Computed values

## Bi2LuO4F (space group C2/m)
HSE results
theoretical band gap: 3.41 eV

## MnNiPdSe6 (space group #149)
MS2 results
remark: not the ground state
net magnetization: 0.35 μB/atom

## CaMg3O2S2 (space group #5)
SevenNet-l3i5+D3(BJ) (machine-learned potential) results
ΔE_f: -2.14 eV per atom

## YTi2N3 (space group #139), at 6 GPa
SevenNet-0 (machine-learned potential) results
frequency of the lowest Γ-point optical mode (negative values denote imaginary frequencies): 156.4 cm⁻¹

## rocksalt InP
HSE results
mean atomic volume: 20.6 Å³ per atom
experimental value: InP (F-43m): volume 25.27 Å³/atom (diffraction)

## Pd4Al3 (space group #71)
GGA-PBEsol results
frequency of the lowest Γ-point optical mode (negative values denote imaginary frequencies): 50.07 cm⁻¹

## Mg2BeTe3 (space group Cc)
r2SCAN+D3(BJ)-ATM results
mean atomic volume: 29.2 Å³ per atom

## Sr2AgAs (space group R-3m)
r²SCAN results
hole effective mass m_h* harmonically averaged over directions: 1.461 m₀

## PbP (space group #164)
r2SCAN+rVV10 results
remark: doubtful
DOS within ~0.2 eV of E_F: 0.518 states/eV per atom

## Sn2S2SeTe (space group #156), -1% uniaxial strain along [1-100]
MS0 results
theoretical band gap: 0.00 eV

## W2RuPt3Ni2 (space group Fmmm)
PET-OMat-S (machine-learned potential) results
mean atomic volume: 14.3 Å³ per atom

## WGe (space group P4/nmm)
WC results
frequency of the lowest Γ-point optical mode (negative values denote imaginary frequencies): 137.8 cm⁻¹